tetragonal AlGa2N2P [No. 119] was studied in PET-OMat-S (machine-learned potential), where its formation energy per atom equals -0.58 eV per atom. rock-salt ClCs [No. 225] was studied in PBEsol, where its B_0 equals 15 GPa. Measurements on ClCs (cubic, Pm-3m) find a bulk modulus of 18 GPa (polycrystal, 293 K). AlAs (uniaxial strain ε = +0.75% along [111]) was studied in PET-MAD-S 1.6 (machine-learned potential), where its strain energy E_s equals 0.510 meV per atom and its stress along the uniaxial loading direction (positive for tension) equals 0.942 GPa. monoclinic As2W [No. 12] was studied in PET-OMAD-S (machine-learned potential), where its G_VRH equals 80.61 GPa, its isotropic Young's modulus in the Voigt–Reuss–Hill (VRH) scheme equals 204.9 GPa, its Voigt-Reuss-Hill Poisson ratio ν_VRH equals 0.271, its longitudinal wave velocity of the polycrystalline aggregate equals 4.823 km s⁻¹, its isotropic aggregate V_S equals 2.703 km s⁻¹ and its Debye temperature Θ_D from the average sound velocity equals 350.1 K. Within LDA, AgSn [P-3m1] (on the lattice of AgAl) (remark: without LO-TO splitting) is found to have an ω_max(Γ) of 270 cm^-1. Within PET-OMAD-S (machine-learned potential), AlN [Fm-3m] is found to have a Voigt-Reuss-Hill Poisson ratio ν_VRH of 0.159, a longitudinal wave velocity of the polycrystalline aggregate of 11.55 km s⁻¹, an isotropic aggregate V_S of 7.354 km s⁻¹ and a Debye temperature Θ_D from the average sound velocity of 1190 K. In the lab, AlN (P63mc) shows a Poisson's ratio of 0.25 (ceramic, hot-pressed), a longitudinal speed of sound of 10.72 km/s (ceramic, hot pressed, 1% porosity) and a Debye temperature of 1150 K (298 K). In the lab, AlN (wurtzite, P63mc) shows a transverse speed of sound of 6333 m/s. tetragonal YC2 [I4/mmm] (at 3 GPa) was studied in r²SCAN, where its calculated energy band gap equals 0.00 eV. In experiments on YC2 (CaC2 type (C11a), body-centred tetragonal, I4/mmm) at ambient pressure, the band gap is 0 eV (a metal, no gap). Within PBE, Be [P63/mmc] (at 1.5 GPa) is found to have a N(E) within ~0.2 eV of E_F of 0.059 states/eV per atom. Within GLLB-SC, antifluorite Rb2Se (+2.4% biaxial strain in (001), no Poisson relaxation) is found to have an effective mass of electrons of 0.41 m_0. galena (PbS) [No. 225] (+3% biaxial strain in (001), no Poisson relaxation) was studied in PBEsol, where its calculated lowest direct band-gap energy E_dir equals 0.386 eV. When unstrained PbS (rocksalt, Fm-3m) is measured, the smallest direct gap is 0.41 eV (300 K, direct). Within PBEsol, cubic AlMg [No. 227] (at the lattice parameters of LiAl) is found to have a calculated energy band gap of 0.00 eV. As measured, unstrained AlMg (phase not stated) has a band gap of 0 eV (metallic, no gap). tetragonal C2SiTi [No. 115] was studied in vdW-DF-cx, where its effective mass of electrons equals 0.45 m_0. cubic AuMg4Rh3 [No. 229] was studied in PET-OMAD-S (machine-learned potential), where its B_0 equals 116 GPa. cubic ILi [No. 225] (uniaxial strain ε = +1% along [001]) was studied in MACE-MPA-0 (machine-learned potential) (remark: without LO-TO splitting), where its ω_max(Γ) equals 98 cm^-1. As measured, ILi (Fm-3m) has a highest zone-centre phonon of 144 cm⁻¹ (film, far-infrared transmission). rock-salt BaS [Fm-3m] (-0.5% biaxial strain in the (001) plane) was studied in PBEsol, where its average volume per atom equals 31.6 A^3/atom. Measurements on unstrained BaS (Fm-3m) find a volume of 32.58 Å³/atom (diffraction). B11 CuTi was studied in rev-vdW-DF2, where its N(E) within ~0.2 eV of E_F equals 0.613 states/eV per atom and its mean magnitude of the group velocity on the Fermi surface equals 3.865 10⁵ m/s.